* WC-type molybdenum mononitride in P-6m2: DFT-PBE average DOS within approximately ±0.2 eV of the Fermi level 0.565 states/eV per atom, avg. Fermi velocity vF 6.115 10⁵ m/s
* Ge₂Sb₂Se₂Te₃ in Cm: MACE-MPA-0 (machine-learned potential) (remark: without LO-TO splitting) highest optical phonon frequency at Γ 180 cm⁻¹
* GeSb2Se2Te2, sheet, +2.4% biaxial strain in its plane: rev-vdW-DF2 computed energy gap 0.23 eV
* Ti8Si5Ge3 in Cm: DFT (LDA) average DOS within approximately ±0.4 eV of the Fermi level 0.600 states/eV per atom
* spinel cobalt(II) orthosilicate, no spin: SCAN average DOS within approximately ±0.4 eV of the Fermi level 0.945 states/eV per atom
* Pb2FeNbO6 in P4/mmm, -1.5% biaxial strain in the (100) plane: DFT-PBEsol computed energy gap 0.00 eV [experimental value: unstrained PbFe0.5Nb0.5O3 (perovskite, Cm): band gap 2.55 eV (powder, UV-Vis spectroscopy)]
* BiSbTe₃, atomically thin sheet: HSE03 conduction band minimum below the vacuum level 4.46 eV
* TiReFeNi in P4mm: TPSS average DOS within approximately ±0.2 eV of the Fermi level 1.114 states/eV per atom, avg. Fermi velocity vF 2.005 10⁵ m/s, spin polarisation of the electronic states near the Fermi level 1.01 %, largest local magnetic moment (spin contribution) 1.640 μB